1. rhombohedral BiSbSTe2 (R3m): PBE+D3(BJ) ΔHf -0.3 eV/atom
2. monoclinic ordered YScAl0.5In0.5As3 (P2/m): MACE-MPA-0 (machine-learned potential) ΔHf -0.9 eV/atom
3. monoclinic Eu2AlSi6 (C2/m): PBE+U ΔHf -0.3 eV/atom
4. orthorhombic Zn2HgTe3 (Imm2): PBE ΔHf -0.4 eV/atom
5. orthorhombic ordered In0.75Ga0.25Sb0.25As0.75 (Pmm2): PET-OMAD-S (machine-learned potential) ΔHf -0.2 eV/atom
6. rhombohedral ordered InGa0.5Al0.5O3 (R3): PBEsol+D3(BJ) (remark: doubtful: it includes the strain energy of another functional's geometry) ΔHf -2.1 eV/atom
7. GeSiC2 (R3m): PBE ΔHf 0.3 eV/atom
8. trigonal InGa4YN6 (P3m1): MACE-MPA-0 (machine-learned potential) ΔHf -0.5 eV/atom
9. GaAl3N2P2 (Pm): PBE ΔHf -0.7 eV/atom
10. orthorhombic ordered Ta0.5Nb0.5Sb (Imm2): SevenNet-l3i5 (machine-learned potential) (remark: doubtful: it relaxed to a cell whose proportions differ from the given one's by over 8%) ΔHf 0.0 eV/atom
11. rhombohedral ordered Hg0.4Zn0.6O (R3m): LDA ΔHf -1.2 eV/atom
12. rhombohedral TiReS2Se2 (R3m): PET-OMAD-S (machine-learned potential) (remark: doubtful: it includes the strain energy of another functional's geometry) ΔHf -0.7 eV/atom
13. trigonal W2MoS6 (P3m1): rVV10 ΔHf -0.9 eV/atom
14. trigonal Sc2Ge2Te5 (P-3m1): r2SCAN (remark: doubtful: it includes the strain energy of another functional's geometry) ΔHf -0.8 eV/atom
15. hexagonal SiP2O7 (P63/m), P63 before optimization: revPBE (remark: doubtful: it includes the strain energy of another functional's geometry) ΔHf -2.0 eV/atom
16. cubic Gd3AlGe (Pm-3m): PET-OMat-S (machine-learned potential) ΔHf 0.0 eV/atom
17. rhombohedral ordered ZnSn0.5Si0.5O3 (R3): r2SCAN ΔHf -2.0 eV/atom
18. orthorhombic Cd4Co6MoO16 (Fmm2): PBE+U ΔHf -1.4 eV/atom
19. monoclinic Ga2S3: LDA (remark: doubtful: it includes the strain energy of another functional's geometry) ΔHf -0.8 eV/atom [expt.: formation enthalpy -122.8 kcal/mol (298 K)]
20. tetragonal LiSbS2 (I41/amd): MACE-MPA-0 (machine-learned potential) ΔHf -0.7 eV/atom
21. orthorhombic Be3CoO4 (Amm2): PBE (remark: not the ground state) ΔHf -2.1 eV/atom
22. RbScTa2O6 (I-42m): MACE-MPA-0 (machine-learned potential) ΔHf -2.7 eV/atom
23. Ca2ZrHfO6 (P4/mmm): PBE ΔHf -3.1 eV/atom
24. ZnCdGaAl3O8 (R3m): MACE-MPA-0 (machine-learned potential) ΔHf -2.5 eV/atom
25. trigonal AuBiTe2 (P3m1): PET-OMAD-S (machine-learned potential) ΔHf 0.1 eV/atom
26. BaSrZr2Se6 (P-6m2): SCAN (remark: doubtful: it includes the strain energy of another functional's geometry) ΔHf -1.7 eV/atom
27. orthorhombic TlCu2Br3 (Cmcm): AM05 ΔHf -0.5 eV/atom
28. orthorhombic MnOsCoNi5 (Pmm2): r2SCAN (remark: doubtful: it includes the strain energy of another functional's geometry) ΔHf 0.0 eV/atom
29. NiSi2 (I4/mmm): r2SCAN ΔHf 0.1 eV/atom [expt.: NiSi2 (Fm-3m): formation enthalpy -94.2 kJ/mol (298 K)]
30. SrAl2Si2 (P-3m1): PET-MAD-S 1.6 (machine-learned potential) ΔHf -0.4 eV/atom
31. orthorhombic ordered TiNb0.5Ta0.5Si4 (Pmm2): PBE ΔHf -0.4 eV/atom
32. M'-YTaO4 (P2/c): SCAN (remark: doubtful: it includes the strain energy of another functional's geometry) ΔHf -3.6 eV/atom [expt.: formation enthalpy -2067 kJ/mol (M' monoclinic, powder, 298 K, oxide melt solution calorimetry with literature oxide enthalpies)]